Simulation summary

Compound; Space group; Case; Theory; Remark; Result; measured
ScPoBr; Pmmn; free-standing 2D crystal, 2 layers; BEEF-vdW; -; calculated smallest direct gap 0.538 eV; -
CdBr₂; R-3m; free-standing 2D crystal, 4 layers; HSE06+D3; -; "calculated smallest direct gap 4.199 eV; hole mass (harmonic mean over directions) 2.164 m_e"; -
chalcopyrite In₀.₅Ga₀.₅Sb(110) surface; -; 8.9 Å film; HSE06 hybrid DFT; -; calculated smallest direct gap 1.442 eV; bulk In0.5Ga0.5Sb (alloy, F-43m): band gap 0.34 eV
SrCuSeF(100) surface; P4/nmm; 4.0 Å film; DFT (PBEsol); -; calculated smallest direct gap 0.848 eV; SrCuSeF (P4/nmm): band gap 2.8 eV (film, UV-vis-NIR optical transmission)
BaCrO₄(100) surface; Pnma; 9.0 Å film; DFT (PBEsol); -; calculated smallest direct gap 2.522 eV; bulk BaCrO4 (Pnma): band gap 2.63 eV
BaMg2S3; Immm; (010) surface, 7.7 Å film; HSEsol; -; calculated smallest direct gap 2.452 eV; -
LaPSe; Pnma; -; HSE06 hybrid DFT; -; calculated smallest direct gap 0.401 eV; -
Ba₂Hf₃O₈(110) surface; C2/m; 17.1 Å film; AM05; -; calculated smallest direct gap 4.079 eV; -
Zn₃S₂Te(10-10) surface; P6₃mc; 3.4 Å film; DFT (PBEsol); -; calculated smallest direct gap 1.137 eV; -
SnWMoS₆; Cm; -; HSE06+D3; -; calculated smallest direct gap 1.084 eV; -
HgNO₃I; Pnma; -; HSEsol; -; calculated smallest direct gap 3.497 eV; -
YBiO₄(001) surface; P2/c; 8.2 Å film; mTASK; -; calculated smallest direct gap 2.407 eV; -
Li₃BrI₂; Imm2; -; r2SCAN meta-GGA; -; calculated smallest direct gap 4.923 eV; -
HgZnO2; I-42d; (110) surface, 5.3 Å film; DFT (PBEsol); -; calculated smallest direct gap 1.491 eV; -
ordered Mg₀.₅Hg₀.₅I; -; (11-20)-cut slab, about 8 Å thick (on the ordered crystal's own axes), with Cl for the outermost I; HSE06+D3(BJ); -; calculated smallest direct gap 2.617 eV; -
Ca₂BiF(100) surface; P2₁/c; 8.8 Å film; HSE06 hybrid DFT; -; calculated smallest direct gap 1.229 eV; -
SrCaGe(110) surface; F-43m; 13.0 Å film; HSEsol; -; calculated smallest direct gap 0.609 eV; -
HgZn₄Se₂Te₃; R3m; -; HISS; -; calculated smallest direct gap 0.920 eV; -
MgCd4S5; R3m; (11-20) surface, 6.2 Å film; EV93; -; calculated smallest direct gap 2.290 eV; -
ZnPSeS₂; C2/m; free-standing 2D crystal, 2 layers; HISS+SOC; -; calculated smallest direct gap 3.715 eV; -
ReSeTe(110) surface; F-43m; 9.0 Å film; HISS+SOC; doubtful: the gap is so narrow that the bands may be crossed or inverted; calculated smallest direct gap 0.156 eV; -
CsRbIn₂O₂; Cm; -; r2SCAN meta-GGA; -; calculated smallest direct gap 1.647 eV; -
Ba₄SbBr₅(110) surface; C2/m; 9.5 Å film; HSE12; -; calculated smallest direct gap 2.523 eV; -
Na₂CdSiSe₄(100) surface; I-4; 16.7 Å film; HSEsol; -; calculated smallest direct gap 2.887 eV; -